Calculated properties

* PdNiSi2 (#31), (100) surface, film 8.5 angstroms in thickness: PBEsol mean density of states in a window of roughly ±0.2 eV centred on EF 0.415 states/eV per atom
* ordered PtGe0.5Si0.5 (#51), (100) surface, film 4.9 angstroms in thickness: PBEsol WF 5.0 eV
* ordered Mg0.5Zn0.5Te (#160), In substituting for Zn (In_Zn), 1 of 7 replaced: PBEsol substitution energy 0.9 eV
* BaSrTiO4 (#107), (100) surface, film 9.8 angstroms in thickness: PBEsol EA 2.1 eV
* antiferrodistortive SrTiO3, neutral Sr-site vacancy (V_Sr), 30-atom cell, μi = μi(pure element): LDA (remark: doubtful: it includes the strain energy of another functional's geometry) defect formation enthalpy ΔHf 9.5 eV
* ordered YAl1.5In1.5N4 (#35): PBE mean atomic volume 14 Å³/atom
* Ga3AlAs4 (Amm2), neutral As-on-Al antisite, 32-atom cell, from the pure elements: PBEsol defect formation enthalpy ΔHf 2.3 eV
* β-Mn2V2O7: PBE maximum local spin moment 3.838 μB [experiment: Mn2V2O7 (alpha, triclinic, P-1): ordered moment = 5.19 μB (single crystal, for Mn, 4 K, single-crystal neutron diffraction refinement)]
* 21R-SiC, N substituting for C (N_C) (site 7 of 7), N doping level: 14.3%: PBEsol lattice parameter along the a axis 3.075 angstrom, c-axis lattice parameter 52.35 angstrom, average distance from the dopant site to its 4 nearest neighbors 1.870 angstrom, relative variation of the volume per atom -1.390 %
* ordered CdS0.5Se0.5 (#123), neutral S on the Se site (S_Se), 32 atoms/cell: r²SCAN (remark: doubtful) mean density of states in a window of roughly ±0.4 eV centred on EF 0.046 states/eV per atom
* In2GaSe3, nanosheet: PBE (remark: doubtful) valence band maximum below the vacuum level 5.8 eV
* ReTe2 (#205), (110) surface, film 4.6 angstroms in thickness: PBEsol ⟨dNN⟩ 2.608 angstrom, height difference between the highest and lowest nuclei in the film 4.024 angstrom, minimum nearest-neighbour distance 2.563 angstrom
* LaNi2Ge2 (I4/mmm), (100) surface, 6.2 Å film: PBEsol mean density of states in a window of roughly ±0.2 eV centred on EF 0.615 states/eV per atom
* Ti4Al2CN (#164), (11-20) surface, film 6.1 angstroms in thickness: PBE WF 3.3 eV
* LiCaN (#62), (010) surface, film 3.6 angstroms in thickness: MACE-MPA-0 (machine-learned potential) surface energy 0.8 J/m^2
* Ag2AlF5 (#123): PBEsol highest phonon frequency at q = 0 for the cell used in the calculation 699.8 cm-1
* BaPtZnGa (#160), neutral Ba-site vacancy (V_Ba), 32 atoms/cell: PBEsol average nearest-neighbor outward relaxation at the defect site -0.018 angstrom, maximum change in position of a host atom 0.646 angstrom
* W2MoSi6 (#12), (100) surface, film 15.6 angstroms in thickness: r²SCAN surface energy 2.6 J/m^2
* ordered ZnTe0.25Se0.75 (#215): rev-vdW-DF2 (remark: doubtful: it includes the strain energy of another functional's geometry) ΔEf -0.6 eV per atom
* PbSO3 (#11), (010) surface, film 5.3 angstroms in thickness: HSE06@PBE calculated direct band gap 4.475 eV
* Si2P2O (#36), (010) surface, film 12.7 angstroms in thickness: PBE surface energy 0.7 J/m^2
* ordered Mg1.5Zn1.5Ga0.5Al1.5O6 (#8): PBE ΔEf -2.3 eV per atom
* MoP (P3m1), Cl substituting for P, 1 in 18: PET-MAD-S 1.6 (machine-learned potential) substitution energy 2.5 eV
* orthorhombic GeS (#62), nanosheet, number of layers: 4: rev-vdW-DF2 effective mass of electrons 1.78 mₑ
* Hf2TiS6 (#164), neutral Hf on the Ti site (Hf_Ti), 36 atoms/cell: PBE+D3(BJ) average nearest-neighbor outward relaxation at the defect site 0.076 angstrom, maximum change in position of a host atom 0.076 angstrom
* AgAsO3 (#15): PBE mean atomic volume 16 Å³/atom [experiment: AgAsO3 (Pca21): volume = 13.57 Å³/atom (diffraction)]
* ZnTe (#119), ε_biaxial = +1.2%, strain plane (001): PBE0 calculated widest DOS gap near the Fermi level EF 2.505 eV, calculated HOMO-LUMO gap 2.505 eV [experiment: unstrained ZnTe (F-43m): band gap = 2.26 eV (298 K)]
* MoGe (#191): PET-MAD-S 1.6 (machine-learned potential) mean atomic volume 18 Å³/atom
* ordered Mg0.5Zn0.5O (#156), N substituting for O (N_O) (next to 1 Mg and 3 Zn), N doping level: 2.78%: r²SCAN total magnetization of the cell 1 μB, maximum local spin moment 0.558 μB
* Pb2ZrTiO6 (P4mm), neutral Ti-on-Pb antisite, 30-atom cell, from the pure elements: PBE defect formation enthalpy ΔHf -1.2 eV
* B2 PtAl (#221), neutral Pt-site vacancy (V_Pt), 32-atom simulation cell, Pt-rich chemical potentials: PET-OMAD-S (machine-learned potential) defect formation enthalpy ΔHf 1.2 eV
* Cd3SSeTe (#156), neutral Se-site vacancy (V_Se), biaxially strained by -1.5% in the (0001) plane (ordered-cell indices), supercell of 24 atoms: PBEsol average nearest-neighbor outward relaxation at the defect site -0.264 angstrom, maximum change in position of a host atom 0.855 angstrom